Calculated properties

orthorhombic RhLi$_3$O$_4$ (Cmmm, No. 65), -2% biaxial strain in the (010) plane
functional: HSE06
lattice parameter a: 5.799 Å
b-axis length: 8.083 Å
lattice parameter c: 2.920 Å
calculated density: 4.554 g/cc
mean NN distance: 1.963 Å
minimum first-shell coordination distance d$_{min}$ of Li: 2.023 Å

hexagonal Sn$_2$InNi$_3$ (P6/mmm, No. 191), +1.5% biaxial strain in the (0001) plane
functional: r²SCAN
lattice parameter a: 5.356 Å
lattice parameter c: 4.195 Å
calculated density: 8.419 g/cc
mean NN distance: 2.618 Å
minimum first-shell coordination distance d$_{min}$ of Sn: 2.606 Å
longest center-to-vertex distance in the Sn coordination polyhedron: 2.606 Å

orthorhombic Cu$_3$SrO$_4$ (Cmmm, No. 65), -1.5% uniaxial strain along [010]
functional: r²SCAN
lattice parameter a: 5.499 Å
b-axis length: 10.75 Å
lattice parameter c: 3.572 Å
calculated density: 5.381 g/cc
mean NN distance: 2.007 Å
minimum first-shell coordination distance d$_{min}$ of Sr: 2.634 Å

HfZrTi2Ta4Ge4 (Amm2), at 16 GPa
functional: r²SCAN
lattice parameter a: 5.260 Å
b-axis length: 5.259 Å
lattice parameter c: 14.17 Å
calculated density: 11.69 g/cc
mean NN distance: 2.618 Å
minimum first-shell coordination distance d$_{min}$ of Ge: 2.599 Å

Ti2NAs (R3m)
functional: r²SCAN
lattice parameter a: 3.174 Å
lattice parameter c: 17.63 Å
calculated density: 5.979 g/cc
mean NN distance: 2.243 Å

FeGe2 (I4/mcm), +0.8% biaxial strain in the (110) plane
functional: r²SCAN
lattice parameter a: 5.946 Å
lattice parameter c: 4.948 Å
calculated density: 7.637 g/cc
mean NN distance: 2.537 Å
minimum first-shell coordination distance d$_{min}$ of Fe: 2.474 Å
longest center-to-vertex distance in the Fe coordination polyhedron: 2.574 Å
measured: unstrained FeGe2 (tetragonal, I4/mcm): a = 5.9, c = 4.94 Å, density 7.7 g/cm³

Li2CaI4 (C2/m)
functional: HSE06
lattice parameter a: 14.97 Å
b-axis length: 4.622 Å
lattice parameter c: 7.775 Å
calculated density: 3.558 g/cc
mean NN distance: 2.803 Å
angle β between the conventional lattice vectors a and c: 103.1 degrees

monoclinic RuLu$_2$LiO$_6$ (P2$_1$/c, No. 14), -2.4% uniaxial strain along [010]
functional: HSE06
lattice parameter a: 5.222 Å
b-axis length: 5.436 Å
lattice parameter c: 9.177 Å
calculated density: 8.412 g/cc
mean NN distance: 1.992 Å
minimum first-shell coordination distance d$_{min}$ of Lu: 2.181 Å

Cu2SnS3 (Cc), +0.5% uniaxial strain along [001]
functional: PBEsol
lattice parameter a: 6.596 Å
b-axis length: 11.39 Å
lattice parameter c: 6.649 Å
calculated density: 4.838 g/cc
mean NN distance: 2.295 Å
minimum first-shell coordination distance d$_{min}$ of S: 2.265 Å
measured: Cu2SnS3 (Cc): a = 6.653, b = 11.537, c = 6.665 Å (single crystal, single-crystal X-ray diffraction, on the paper's own axes); unstrained Cu2SnS3 (monoclinic, Cc): density 4.708 g/cm³ (single crystal, X-ray density)

trigonal Al$_5$InAs$_3$P$_3$ (P3m1, No. 156)
functional: HSE06
lattice parameter a: 3.990 Å
lattice parameter c: 19.60 Å
calculated density: 3.487 g/cc
mean NN distance: 2.413 Å
minimum first-shell coordination distance d$_{min}$ of P: 2.372 Å
longest center-to-vertex distance in the P coordination polyhedron: 2.419 Å

skutterudite IrSb$_3$, -2.4% biaxial strain in the (111) plane
functional: r²SCAN
lattice parameter a: 9.235 Å
calculated density: 9.415 g/cc
mean NN distance: 2.602 Å
minimum first-shell coordination distance d$_{min}$ of Ir: 2.600 Å
longest center-to-vertex distance in the Ir coordination polyhedron: 2.632 Å
lattice strain perpendicular to the (111) planes: 1.777 %
measured: unstrained IrSb3 (skutterudite, Im-3): a = 9.256 Å, density 9.35 g/cm³ (298 K, X-ray density)

tetragonal Ru$_5$CoTa$_2$ (I4/mmm, No. 139)
functional: r²SCAN
lattice parameter a: 5.428 Å
lattice parameter c: 7.656 Å
calculated density: 13.63 g/cc
mean NN distance: 2.710 Å
minimum first-shell coordination distance d$_{min}$ of Ru: 2.710 Å
longest center-to-vertex distance in the Ru coordination polyhedron: 2.714 Å

orthorhombic NiIrMo$_2$ (Pmmm, No. 47)
functional: r²SCAN
lattice parameter a: 2.707 Å
b-axis length: 3.875 Å
lattice parameter c: 5.303 Å
calculated density: 13.22 g/cc
mean NN distance: 2.616 Å
mean bond length at the Mo site for 12-fold coordination: 2.700 Å

hexagonal BaO (P6$_3$/mmc, No. 194), at 2 GPa
functional: r²SCAN
lattice parameter a: 4.489 Å
lattice parameter c: 5.523 Å
calculated density: 5.284 g/cc
mean NN distance: 2.592 Å
minimum first-shell coordination distance d$_{min}$ of O: 2.592 Å
longest center-to-vertex distance in the O coordination polyhedron: 2.762 Å
measured: BaO (halite, Fm-3m) at ambient pressure: density 6.09 g/cm³ (calculated from molar volume)

TaNb2 (P4/mmm)
functional: r²SCAN
lattice parameter a: 3.306 Å
lattice parameter c: 9.903 Å
calculated density: 11.26 g/cc
mean NN distance: 2.858 Å
mean bond length at the Nb site for 8-fold coordination: 2.860 Å

rutile HfO$_2$
functional: r²SCAN
remark: doubtful
lattice parameter a: 4.838 Å
calculated density: 9.274 g/cc
measured: HfO2 (tetragonal, P42/nmc): density 10 g/cm³

Y2BiO2 (I4/mmm)
functional: PBEsol
lattice parameter a: 3.837 Å
lattice parameter c: 13.35 Å
calculated density: 7.077 g/cc
mean NN distance: 2.471 Å
measured: a = 3.873, c = 13.247 Å (powder)

trigonal Al$_2$GaP$_3$ (P31m, No. 157)
functional: r²SCAN
lattice parameter a: 6.684 Å
lattice parameter c: 6.351 Å
calculated density: 2.928 g/cc
mean NN distance: 2.366 Å

uzonite (As$_4$S$_5$)
functional: rVV10
lattice parameter a: 7.282 Å
b-axis length: 7.974 Å
lattice parameter c: 8.030 Å
calculated density: 3.335 g/cc
mean NN distance: 2.304 Å
angle β between the conventional lattice vectors a and c: 100.8 degrees
measured: a = 7.973, b = 8.096, c = 7.148 Å (single crystal, single-crystal X-ray diffraction, on the paper's own axes), density 3.385 g/cm³ (uzonite)

Zn2SeTe (P3m1), at 1 GPa
functional: HSE06
lattice parameter a: 4.161 Å
lattice parameter c: 20.48 Å
calculated density: 5.472 g/cc
mean NN distance: 2.522 Å
minimum first-shell coordination distance d$_{min}$ of Zn: 2.456 Å
longest center-to-vertex distance in the Zn coordination polyhedron: 2.649 Å

trigonal MoNbZr (P3m1, No. 156)
functional: r²SCAN
lattice parameter a: 4.570 Å
lattice parameter c: 3.073 Å
calculated density: 8.365 g/cc
mean NN distance: 2.789 Å

trigonal SnHfS$_4$ (P3m1, No. 156), -0.75% biaxial strain in the (0001) plane
functional: r2SCAN+D3(BJ)
lattice parameter a: 3.612 Å
lattice parameter c: 11.94 Å
calculated density: 5.238 g/cc
mean NN distance: 2.544 Å
minimum first-shell coordination distance d$_{min}$ of S: 2.532 Å
longest center-to-vertex distance in the S coordination polyhedron: 2.556 Å

orthorhombic Al$_2$PSb (Pmc2$_1$, No. 26), +2.4% uniaxial strain along [001]
functional: r²SCAN
lattice parameter a: 4.085 Å
b-axis length: 7.083 Å
lattice parameter c: 6.916 Å
calculated density: 3.431 g/cc
mean NN distance: 2.461 Å
minimum first-shell coordination distance d$_{min}$ of P: 2.391 Å

C (Fd-3m)
functional: r²SCAN
lattice parameter a: 3.563 Å
calculated density: 3.527 g/cc
mean NN distance: 1.543 Å
mean bond length at the C site for 4-fold coordination: 1.543 Å
measured: a = 3.57 Å (diamond), density 3.51 g/cm³ (diamond, 298 K, type I)

monoclinic Cu$_3$TlSe$_2$ (C2/m, No. 12)
functional: r²SCAN
lattice parameter a: 14.90 Å
b-axis length: 3.912 Å
lattice parameter c: 8.643 Å
calculated density: 7.775 g/cc
mean NN distance: 2.550 Å
angle β between the conventional lattice vectors a and c: 110.3 degrees

orthorhombic Cr$_2$MnMo$_3$V$_6$ (Cmmm, No. 65), -1.2% uniaxial strain along [010]
functional: r²SCAN
lattice parameter a: 4.240 Å
b-axis length: 12.46 Å
lattice parameter c: 5.970 Å
calculated density: 7.923 g/cc
mean NN distance: 2.533 Å
minimum first-shell coordination distance d$_{min}$ of Mn: 2.510 Å

rhombohedral HgCd$_3$Sb$_4$As$_4$ (R3m, No. 160), +4.5% biaxial strain in the (0001) plane
functional: r²SCAN
lattice parameter a: 8.172 Å
lattice parameter c: 16.98 Å
calculated density: 6.720 g/cc
mean NN distance: 2.869 Å
minimum first-shell coordination distance d$_{min}$ of Cd: 2.973 Å
longest center-to-vertex distance in the Cd coordination polyhedron: 3.299 Å

cubic InAgC$_4$N$_4$ (P$\bar{4}$3m, No. 215)
functional: r²SCAN
lattice parameter a: 6.402 Å
calculated density: 2.068 g/cc
mean NN distance: 1.362 Å
minimum first-shell coordination distance d$_{min}$ of Ag: 2.239 Å
longest center-to-vertex distance in the Ag coordination polyhedron: 2.239 Å

rhombohedral Ti$_2$N (R$\bar{3}$m, No. 166), at 8 GPa
functional: r²SCAN
lattice parameter a: 2.969 Å
lattice parameter c: 14.09 Å
calculated density: 5.082 g/cc
mean NN distance: 2.052 Å
avg. NN distance at the Ti site (3 neighbors): 2.052 Å
measured: Ti2N (P42/mnm) at ambient pressure: density 4.913 g/cm³ (X-ray density)

rhombohedral Al$_4$In$_3$P$_4$As$_3$ (R3m, No. 160), at 4 GPa
functional: HSE06
lattice parameter a: 3.993 Å
lattice parameter c: 68.71 Å
calculated density: 4.206 g/cc
mean NN distance: 2.410 Å
minimum first-shell coordination distance d$_{min}$ of P: 2.325 Å
longest center-to-vertex distance in the P coordination polyhedron: 2.521 Å

tetragonal RuWVTa (P4mm, No. 99), -3% uniaxial strain along [110]
functional: r²SCAN
lattice parameter a: 3.089 Å
lattice parameter c: 6.293 Å
calculated density: 14.31 g/cc
mean NN distance: 2.618 Å
minimum first-shell coordination distance d$_{min}$ of W: 2.584 Å
longest center-to-vertex distance in the W coordination polyhedron: 3.285 Å

orthorhombic Mn$_5$Si (Cmmm, No. 65)
functional: PBEsol
lattice parameter a: 3.868 Å
b-axis length: 8.481 Å
lattice parameter c: 3.873 Å
calculated density: 7.914 g/cc
mean NN distance: 2.388 Å
minimum first-shell coordination distance d$_{min}$ of Mn: 2.379 Å